Computed values

When the (110) surface of MoSi2 (C11b structure, unreconstructed) is calculated with RPBE on rescaled PBEsol geometries (remark: not checked against measurements), the workfunction is 4.02 eV.
When Ru(0001) with W on 1/4 of the lattice sites of the first layer is calculated with RPBE (remark: the added element's arrangement is assumed), the workfunction is 4.87 eV.
Experiment gives WSi2 (I4/mmm) a work function of 4.62 eV. When the tungsten disilicide(102) surface (No. 139) (outer planes as cut: Si/Si/W/Si at depths of 0.0/0.4/0.8/1.2 Å, axes: 3.2 × 3.2 × 7.9 Å) is calculated with r2SCAN+rVV10//rev-vdW-DF2 (remark: not checked against measurements), the workfunction is 5.16 eV.
When the (11-21) surface plane of Ni-Al compound Ni2Al3 (No. 164) (outer planes as cut: Al/Al/Ni/Al at depths of 0.0/0.6/0.9/1.2 Å, axes: 4.0 × 4.0 × 4.9 Å) is calculated with RPBE//rev-vdW-DF2 (remark: not checked against measurements), the workfunction is 4.08 eV.
Experimentally, NiAl (CsCl structure (B2), Pm-3m) has a work function of 4.81 eV ((110) face, photoemission low-energy cutoff). When the nickel monoaluminide(320) surface (No. 221) (unreconstructed vicinal with (110) terraces, minimum-energy edge termination in PBEsol with chemical potentials halfway between their limits, least coordinated site 8-coordinate Al, 0.5 extra Al per repeat compared with bulk and terraces) is calculated with LDA on rescaled PBEsol geometries (remark: not checked against measurements), the workfunction is 4.64 eV.
When IrSi (Pnma) is measured, the work function is 5.08 eV (photoemission in UHV). When the iridium monosilicide(102) surface (No. 62) (outer planes as cut: Si/Ir/Ir/Si at depths of 0.0/0.6/1.1/1.7 Å, axes: 5.6 × 3.3 × 6.3 Å) is calculated with RPBE//rev-vdW-DF2 (remark: not checked against measurements), the workfunction is 4.76 eV.
When the (103) surface of Al3Ti (I4/mmm) (outer planes as cut: Al/Al/Al/Ti at depths of 0.0/0.6/1.1/1.7 Å, axes: 3.8 × 3.8 × 8.6 Å) is calculated with r2SCAN+rVV10//rev-vdW-DF2 (remark: not checked against measurements), the workfunction is 3.94 eV.
In the lab, Al3Ta (phase not stated) shows a work function of 3 eV (1500 K, approximate). When the tantalum trialuminide(211) surface (No. 139) (outer planes as cut: Ta/Al/Al/Al at depths of 0.0/0.4/0.8/1.3 Å, axes: 3.8 × 3.8 × 8.6 Å) is calculated with optB88-vdW//rev-vdW-DF2 (remark: not checked against measurements), the workfunction is 3.99 eV.
When the titanium monosilicide(110) surface (No. 62) (outer planes as cut: Ti/Si/Si/Ti at depths of 0.0/0.4/0.7/1.1 Å, axes: 6.5 × 3.6 × 5.0 Å) is calculated with RPBE//rev-vdW-DF2 (remark: not checked against measurements), the workfunction is 3.94 eV.
Measurements on C (diamond, Fd-3m) find a work function of 4.8 eV (p-type). We ran DFT (r2SCAN) on the carbon(110) surface (No. 227) (slab thickness 18.9 Å, relaxed 1×1 surface cell, interlayer spacing at the cut 1.26 Å) and found that its workfunction is 5.42 eV.
We ran r2SCAN+rVV10 on bare Ir(111) and found that its workfunction is 5.62 eV.
When the pentamolybdenum trisilicide(100) surface (No. 140) (outer planes as cut: Mo2/Mo2/Si2/Mo2 at depths of 0.0/0.5/1.0/1.9 Å, axes: 9.7 × 9.7 × 4.9 Å) is calculated with rev-vdW-DF2 (remark: not checked against measurements), the workfunction is 4.39 eV.
Measurements on TiN (Fm-3m) find a work function of 3.9 eV (device electrode). We ran r2SCAN+rVV10 on rescaled PBEsol geometries on the titanium mononitride(153) surface (No. 225) (unreconstructed, vicinal to N-ended (111), second lowest-energy edge termination in PBEsol at midway chemical potentials, whose least coordinated atom is N with 2 neighbours, stoichiometric) (remark: not checked against measurements) and found that its workfunction is 5.99 eV.
As measured, Rh (Fm-3m) has a work function of 5.03 eV (photoelectric). When the rhodium metal(243) surface (No. 225) (vicinal to (111), no surface reconstruction) is calculated with r2SCAN+rVV10 on rescaled PBEsol geometries (remark: not checked against measurements; run without spin, though a magnetic state lies lower), the workfunction is 4.86 eV.
We ran optB88-vdW//rev-vdW-DF2 on the (201) surface of PdAl (P213) (outer planes as cut: Al/Pd/Pd/Pd at depths of 0.0/0.2/0.4/0.8 Å) (remark: not checked against measurements) and found that its workfunction is 4.66 eV.
When (0001) cleavage through a layer of substitutional Ge on Co sites in cobalt (No. 194) (Γ_Ge = 4.78 nm⁻² (1 per 4 primitive 2D cells), cell charge q = 0, cut between atomic planes spaced by 1.98 Å, post-cleavage state with Ge on the geometry-optimized surface) is calculated with DFT-PBEsol, the workfunction (of the face with Ge) is 4.82 eV.